Al2 In1 in P-3m1; PET-OMAD-S (machine-learned potential); formation energy: 0.10 eV per atom
Hf1 O6 Sn1 Sr2 in P4/mmm, at 12 GPa; PET-MAD-S 1.6 (machine-learned potential); volume: 12.8 Å³ per atom
Fe1 Tl3 Y10 in P63/mmc; DFT (PBE); largest spin moment on one atom: 0.000 μB
B2 Ir3 Pt3 Ti2 in P4mm; MACE-MPA-0 (machine-learned potential); lowest optical phonon at the zone centre (negative if imaginary): -66.89 cm⁻¹
frankdicksonite (BaF2); PW91; mean electronic relative permittivity: 2.317; long-wavelength refractive index (mean over directions): 1.522; birefringence (extraordinary less ordinary index): 0.000; vs experiment: electronic permittivity 2.17 (fluorite, 298 K), refractive index 1.46 (at 588 nm)
Hg1 S1 in P63mc, -1.5% biaxial strain in the (10-10) plane; Stillinger-Weber (force field); volume: 24.8 Å³ per atom; vs experiment: unstrained Hg1 S1 (F-43m): volume 25.05 Å³/atom (diffraction)
Se2 V1, 2D form, +0.5% biaxial strain in its plane; hybrid DFT (HSE06) (remark: not the ground state; doubtful: this k-mesh is coarse for a metal); work function: 4.84 eV
PtAg5 in P-3m1; MACE-MPA-0 (machine-learned potential); shear modulus (Hill average): 33.78 GPa; Young's modulus (Hill average): 91.44 GPa; elastic constant C11: 172.3 GPa; elastic constant C12: 82.70 GPa; elastic constant C13: 66.25 GPa; elastic constant C33: 164.0 GPa
EuB6 in Pm-3m; DFT (r2SCAN); magnetic moment: 0.98 μB per atom; vs experiment: net moment 1 μB/atom
Ga3Al2Sb3Bi2 in R3m; MACE-MPA-0 (machine-learned potential); volume: 31.2 Å³ per atom
Al1 Ga5 P6 in C222, -1.2% biaxial strain in the (001) plane; PBEsol+D3(BJ); hole mass (harmonic mean over directions): 0.240 m_e; energy relative to the unstrained cell: 2.612 meV/atom; mean in-plane stress, positive in tension: -1.711 GPa
Pd1 Pt1 Se4 in P21/c; rev-vdW-DF2; volume: 22.3 Å³ per atom